{"compound": "In3S4", "space_group": "Pm-3m", "method": "a learned potential, on a structure that the potential relaxed and DFT didn't", "volume of the MLFF-optimized structure without DFT optimization [Å3/atom]": 21.31, "MLFF formation energy E_form of the MLFF-optimised structure without DFT re-optimisation [eV atom⁻¹]": -0.485, "ML-potential decomposition energy (negative if stable, structure relaxed by the potential and not by DFT) [meV per atom]": 248, "observed": "In3S4 (Fd-3m): volume = 22.02 Å³/atom (diffraction)"}
{"compound": "Ca3Ti5N8", "space_group": "R-3m", "method": "a learned potential, on a structure that the potential relaxed and DFT didn't", "volume of the MLFF-optimized structure without DFT optimization [Å3/atom]": 10.86, "MLFF formation energy E_form of the MLFF-optimised structure without DFT re-optimisation [eV atom⁻¹]": -1.472, "ML-potential decomposition energy (negative if stable, structure relaxed by the potential and not by DFT) [meV per atom]": 76}
{"compound": "Sc4Ta", "space_group": "Cmcm", "method": "a learned potential, on a structure that the potential relaxed and DFT didn't", "volume of the MLFF-optimized structure without DFT optimization [Å3/atom]": 22.63, "MLFF formation energy E_form of the MLFF-optimised structure without DFT re-optimisation [eV atom⁻¹]": 0.074, "ML-potential decomposition energy (negative if stable, structure relaxed by the potential and not by DFT) [meV per atom]": 74}
{"compound": "Pd3TeO6", "space_group": "C2/m", "method": "a learned potential, on a structure that the potential relaxed and DFT didn't", "volume of the MLFF-optimized structure without DFT optimization [Å3/atom]": 12.30, "MLFF formation energy E_form of the MLFF-optimised structure without DFT re-optimisation [eV atom⁻¹]": -0.737, "ML-potential decomposition energy (negative if stable, structure relaxed by the potential and not by DFT) [meV per atom]": 15}
{"compound": "GeOsS2", "space_group": "P-1", "method": "a learned potential, on a structure that the potential relaxed and DFT didn't", "volume of the MLFF-optimized structure without DFT optimization [Å3/atom]": 17.72, "MLFF formation energy E_form of the MLFF-optimised structure without DFT re-optimisation [eV atom⁻¹]": -0.250, "ML-potential decomposition energy (negative if stable, structure relaxed by the potential and not by DFT) [meV per atom]": 140}
{"compound": "MgHf3Rh3AgSb4", "space_group": "R3m", "method": "a learned potential, on a structure that the potential relaxed and DFT didn't", "volume of the MLFF-optimized structure without DFT optimization [Å3/atom]": 20.57, "MLFF formation energy E_form of the MLFF-optimised structure without DFT re-optimisation [eV atom⁻¹]": -0.756, "ML-potential decomposition energy (negative if stable, structure relaxed by the potential and not by DFT) [meV per atom]": 107}
{"compound": "TaNCl", "space_group": "R-3m", "method": "a learned potential, on a structure that the potential relaxed and DFT didn't", "volume of the MLFF-optimized structure without DFT optimization [Å3/atom]": 15.87, "MLFF formation energy E_form of the MLFF-optimised structure without DFT re-optimisation [eV atom⁻¹]": -1.189, "ML-potential decomposition energy (negative if stable, structure relaxed by the potential and not by DFT) [meV per atom]": 138}
{"compound": "Pt2Si", "space_group": "Pnnm", "method": "a learned potential, on a structure that the potential relaxed and DFT didn't", "volume of the MLFF-optimized structure without DFT optimization [Å3/atom]": 14.94, "MLFF formation energy E_form of the MLFF-optimised structure without DFT re-optimisation [eV atom⁻¹]": -0.526, "ML-potential decomposition energy (negative if stable, structure relaxed by the potential and not by DFT) [meV per atom]": 129, "observed": "Pt2Si (I4/mmm): volume = 15.49 Å³/atom (diffraction), formation enthalpy = -190 kJ/mol (298.15 K, calorimetry)"}
{"compound": "NbMo6N4", "space_group": "C2/m", "method": "a learned potential, on a structure that the potential relaxed and DFT didn't", "volume of the MLFF-optimized structure without DFT optimization [Å3/atom]": 11.65, "MLFF formation energy E_form of the MLFF-optimised structure without DFT re-optimisation [eV atom⁻¹]": -0.422, "ML-potential decomposition energy (negative if stable, structure relaxed by the potential and not by DFT) [meV per atom]": 60}
{"compound": "CsRe3Te3", "space_group": "P63/m", "method": "a learned potential, on a structure that the potential relaxed and DFT didn't", "volume of the MLFF-optimized structure without DFT optimization [Å3/atom]": 27.58, "MLFF formation energy E_form of the MLFF-optimised structure without DFT re-optimisation [eV atom⁻¹]": -0.138, "ML-potential decomposition energy (negative if stable, structure relaxed by the potential and not by DFT) [meV per atom]": 255}
{"compound": "CaRe4Si2", "space_group": "Cmmm", "method": "a learned potential, on a structure that the potential relaxed and DFT didn't", "volume of the MLFF-optimized structure without DFT optimization [Å3/atom]": 16.77, "MLFF formation energy E_form of the MLFF-optimised structure without DFT re-optimisation [eV atom⁻¹]": -0.218, "ML-potential decomposition energy (negative if stable, structure relaxed by the potential and not by DFT) [meV per atom]": 33}
{"compound": "Pd7Ga2O10", "space_group": "P2/m", "method": "a learned potential, on a structure that the potential relaxed and DFT didn't", "volume of the MLFF-optimized structure without DFT optimization [Å3/atom]": 11.68, "MLFF formation energy E_form of the MLFF-optimised structure without DFT re-optimisation [eV atom⁻¹]": -0.995, "ML-potential decomposition energy (negative if stable, structure relaxed by the potential and not by DFT) [meV per atom]": 39}
{"compound": "CsNiSn4", "space_group": "I4/mcm", "method": "a learned potential, on a structure that the potential relaxed and DFT didn't", "volume of the MLFF-optimized structure without DFT optimization [Å3/atom]": 29.84, "MLFF formation energy E_form of the MLFF-optimised structure without DFT re-optimisation [eV atom⁻¹]": -0.190, "ML-potential decomposition energy (negative if stable, structure relaxed by the potential and not by DFT) [meV per atom]": 74}
{"compound": "Ir2B3", "space_group": "P6_3/mmc", "method": "a learned potential, on a structure that the potential relaxed and DFT didn't", "volume of the MLFF-optimized structure without DFT optimization [Å3/atom]": 9.94, "MLFF formation energy E_form of the MLFF-optimised structure without DFT re-optimisation [eV atom⁻¹]": -0.095, "ML-potential decomposition energy (negative if stable, structure relaxed by the potential and not by DFT) [meV per atom]": 75}
{"compound": "Mo2CuIn8", "space_group": "P4/mmm", "method": "a learned potential, on a structure that the potential relaxed and DFT didn't", "volume of the MLFF-optimized structure without DFT optimization [Å3/atom]": 23.10, "MLFF formation energy E_form of the MLFF-optimised structure without DFT re-optimisation [eV atom⁻¹]": -0.004, "ML-potential decomposition energy (negative if stable, structure relaxed by the potential and not by DFT) [meV per atom]": 9}
{"compound": "Ba2Be2ZrO6", "space_group": "R-3m", "method": "a learned potential, on a structure that the potential relaxed and DFT didn't", "volume of the MLFF-optimized structure without DFT optimization [Å3/atom]": 13.24, "MLFF formation energy E_form of the MLFF-optimised structure without DFT re-optimisation [eV atom⁻¹]": -3.322, "ML-potential decomposition energy (negative if stable, structure relaxed by the potential and not by DFT) [meV per atom]": 38}
{"compound": "MgTa3N4", "space_group": "P6_3/mmc", "method": "a learned potential, on a structure that the potential relaxed and DFT didn't", "volume of the MLFF-optimized structure without DFT optimization [Å3/atom]": 10.44, "MLFF formation energy E_form of the MLFF-optimised structure without DFT re-optimisation [eV atom⁻¹]": -1.256, "ML-potential decomposition energy (negative if stable, structure relaxed by the potential and not by DFT) [meV per atom]": 64}
{"compound": "DyBiO4", "space_group": "C2/c", "method": "a learned potential, on a structure that the potential relaxed and DFT didn't", "volume of the MLFF-optimized structure without DFT optimization [Å3/atom]": 12.88, "MLFF formation energy E_form of the MLFF-optimised structure without DFT re-optimisation [eV atom⁻¹]": -2.175, "ML-potential decomposition energy (negative if stable, structure relaxed by the potential and not by DFT) [meV per atom]": 49}
{"compound": "Ba2Ca4Ge3N4", "space_group": "Ccce", "method": "a learned potential, on a structure that the potential relaxed and DFT didn't", "volume of the MLFF-optimized structure without DFT optimization [Å3/atom]": 22.68, "MLFF formation energy E_form of the MLFF-optimised structure without DFT re-optimisation [eV atom⁻¹]": -0.738, "ML-potential decomposition energy (negative if stable, structure relaxed by the potential and not by DFT) [meV per atom]": 103}
{"compound": "ScAl3O6", "space_group": "R3c", "method": "a learned potential, on a structure that the potential relaxed and DFT didn't", "volume of the MLFF-optimized structure without DFT optimization [Å3/atom]": 10.27, "MLFF formation energy E_form of the MLFF-optimised structure without DFT re-optimisation [eV atom⁻¹]": -3.414, "ML-potential decomposition energy (negative if stable, structure relaxed by the potential and not by DFT) [meV per atom]": 199}
{"compound": "Pt2TcO4", "space_group": "C2/m", "method": "a learned potential, on a structure that the potential relaxed and DFT didn't", "volume of the MLFF-optimized structure without DFT optimization [Å3/atom]": 11.64, "MLFF formation energy E_form of the MLFF-optimised structure without DFT re-optimisation [eV atom⁻¹]": -0.787, "ML-potential decomposition energy (negative if stable, structure relaxed by the potential and not by DFT) [meV per atom]": 127}
{"compound": "Fe5RhB2", "space_group": "Amm2", "method": "a learned potential, on a structure that the potential relaxed and DFT didn't", "volume of the MLFF-optimized structure without DFT optimization [Å3/atom]": 10.32, "MLFF formation energy E_form of the MLFF-optimised structure without DFT re-optimisation [eV atom⁻¹]": -0.154, "ML-potential decomposition energy (negative if stable, structure relaxed by the potential and not by DFT) [meV per atom]": 52}
{"compound": "Mg5Al6O14", "space_group": "P2/m", "method": "a learned potential, on a structure that the potential relaxed and DFT didn't", "volume of the MLFF-optimized structure without DFT optimization [Å3/atom]": 9.22, "MLFF formation energy E_form of the MLFF-optimised structure without DFT re-optimisation [eV atom⁻¹]": -3.291, "ML-potential decomposition energy (negative if stable, structure relaxed by the potential and not by DFT) [meV per atom]": 89}
{"compound": "Li3MgB6C6", "space_group": "P-31m", "method": "a learned potential, on a structure that the potential relaxed and DFT didn't", "volume of the MLFF-optimized structure without DFT optimization [Å3/atom]": 8.56, "MLFF formation energy E_form of the MLFF-optimised structure without DFT re-optimisation [eV atom⁻¹]": -0.276, "ML-potential decomposition energy (negative if stable, structure relaxed by the potential and not by DFT) [meV per atom]": 74}
{"compound": "Sr3Ni26", "space_group": "Cmmm", "method": "a learned potential, on a structure that the potential relaxed and DFT didn't", "volume of the MLFF-optimized structure without DFT optimization [Å3/atom]": 15.34, "MLFF formation energy E_form of the MLFF-optimised structure without DFT re-optimisation [eV atom⁻¹]": 0.064, "ML-potential decomposition energy (negative if stable, structure relaxed by the potential and not by DFT) [meV per atom]": 77}
{"compound": "ScGeSbTe4", "space_group": "Pnma", "method": "a learned potential, on a structure that the potential relaxed and DFT didn't", "volume of the MLFF-optimized structure without DFT optimization [Å3/atom]": 30.69, "MLFF formation energy E_form of the MLFF-optimised structure without DFT re-optimisation [eV atom⁻¹]": -0.536, "ML-potential decomposition energy (negative if stable, structure relaxed by the potential and not by DFT) [meV per atom]": 37}
{"compound": "CaGa2As2Se2S2", "space_group": "R-3m", "method": "a learned potential, on a structure that the potential relaxed and DFT didn't", "volume of the MLFF-optimized structure without DFT optimization [Å3/atom]": 23.70, "MLFF formation energy E_form of the MLFF-optimised structure without DFT re-optimisation [eV atom⁻¹]": -0.934, "ML-potential decomposition energy (negative if stable, structure relaxed by the potential and not by DFT) [meV per atom]": 68}
{"compound": "Li3Pd2", "space_group": "P6_3/mmc", "method": "a learned potential, on a structure that the potential relaxed and DFT didn't", "volume of the MLFF-optimized structure without DFT optimization [Å3/atom]": 14.41, "MLFF formation energy E_form of the MLFF-optimised structure without DFT re-optimisation [eV atom⁻¹]": -0.310, "ML-potential decomposition energy (negative if stable, structure relaxed by the potential and not by DFT) [meV per atom]": 59}
{"compound": "Ti4V3SbO18", "space_group": "P1", "method": "a learned potential, on a structure that the potential relaxed and DFT didn't", "volume of the MLFF-optimized structure without DFT optimization [Å3/atom]": 10.43, "MLFF formation energy E_form of the MLFF-optimised structure without DFT re-optimisation [eV atom⁻¹]": -2.627, "ML-potential decomposition energy (negative if stable, structure relaxed by the potential and not by DFT) [meV per atom]": 24}
{"compound": "Ti2NbGaH", "space_group": "P4/mmm", "method": "a learned potential, on a structure that the potential relaxed and DFT didn't", "volume of the MLFF-optimized structure without DFT optimization [Å3/atom]": 13.46, "MLFF formation energy E_form of the MLFF-optimised structure without DFT re-optimisation [eV atom⁻¹]": -0.360, "ML-potential decomposition energy (negative if stable, structure relaxed by the potential and not by DFT) [meV per atom]": 47}
{"compound": "Cs2Rb4O", "space_group": "I4/mmm", "method": "a learned potential, on a structure that the potential relaxed and DFT didn't", "volume of the MLFF-optimized structure without DFT optimization [Å3/atom]": 66.86, "MLFF formation energy E_form of the MLFF-optimised structure without DFT re-optimisation [eV atom⁻¹]": -0.447, "ML-potential decomposition energy (negative if stable, structure relaxed by the potential and not by DFT) [meV per atom]": 49}
{"compound": "NaCo3FeGe6Te6", "space_group": "R-3", "method": "a learned potential, on a structure that the potential relaxed and DFT didn't", "volume of the MLFF-optimized structure without DFT optimization [Å3/atom]": 19.70, "MLFF formation energy E_form of the MLFF-optimised structure without DFT re-optimisation [eV atom⁻¹]": -0.226, "ML-potential decomposition energy (negative if stable, structure relaxed by the potential and not by DFT) [meV per atom]": 71}